First-principles data

| Crystal | Space group | expt. | Theory | Cell volume per atom [Å³ per atom] |
|---|---|---|---|---|
| Sc2Co | I4/mcm | volume 19.04 Å³/atom (diffraction) | r2SCAN meta-GGA | 18.5 |
| Heusler Ni2TiGa | Fm-3m | volume 12.71 Å³/atom (diffraction) | BEEF-vdW | 13.0 |
| AlB2-type ScB2 | P6/mmm | volume 10.08 Å³/atom (diffraction) | HSEsol | 9.8 |
| Sc5Ga3 | P6_3/mcm | - | vdW-DF3-opt2 | 20.6 |
| RbCu2VS4 | Ama2 | volume 22.71 Å³/atom (293 K, diffraction) | GGA-PBEsol | 22.1 |
| chalcopyrite AgAlSe2 | I-42d | volume 23.83 Å³/atom (diffraction) | rev-vdW-DF2 | 24.8 |
| zinc-blende CdSe | F-43m | CdSe (P63mc): volume 28.05 Å³/atom (diffraction) | revPBE | 30.7 |
| InTe | Fm-3m | volume 29.22 Å³/atom (diffraction) | B3LYP | 32.6 |
| Tl6SeI4 | P4/mnc | volume 37.04 Å³/atom (diffraction) | revTPSS | 37.8 |
| wurtzite-derived Zn2PN3 | - | - | optB86b-vdW | 10.6 |
| SmAlO3 | Pnma | volume 10.46 Å³/atom (diffraction) | revPBE+D3 | 10.5 |
| tetragonal Mn2Sb | - | volume 18.17 Å³/atom (diffraction) | GGA-PBEsol | 15.4 |